formula  space group  case  method  remark  result  experiment
kutnahorite (CaMnC2O6)  -  -  mBJ  -  net magnetic moment 0.50 μB/atom  -
GeSi2O6  C222, orthorhombic  +0.5% [001] uniaxial strain  GGA-PBE  -  calculated band gap 4.47 eV  -
In2Sb2AlP5  Cm, monoclinic  -  SevenNet-l3i5 (machine-learned potential)  doubtful: it relaxed to a cell whose proportions differ from the given one's by over 8%  formation energy -0.06 eV/atom  -
cubic SrTiO3  -  (001) plane strained biaxially by +3%  GGA-PBE  -  volume 12.7 Å³/atom  unstrained SrTiO3 (Pm-3m): volume 11.85 Å³/atom (diffraction)